DFT results

[r2SCAN+U] CoAl2O4 (space group Fd-3m): computed minimum direct band gap = 4.11 eV; vs measured: CoAl2O4 (Fd-3m): band gap 3.9 eV (powder, nanostructure, diffuse reflectance)
[HSE06] PuOSe (space group P4/nmm): computed minimum direct band gap = 0.59 eV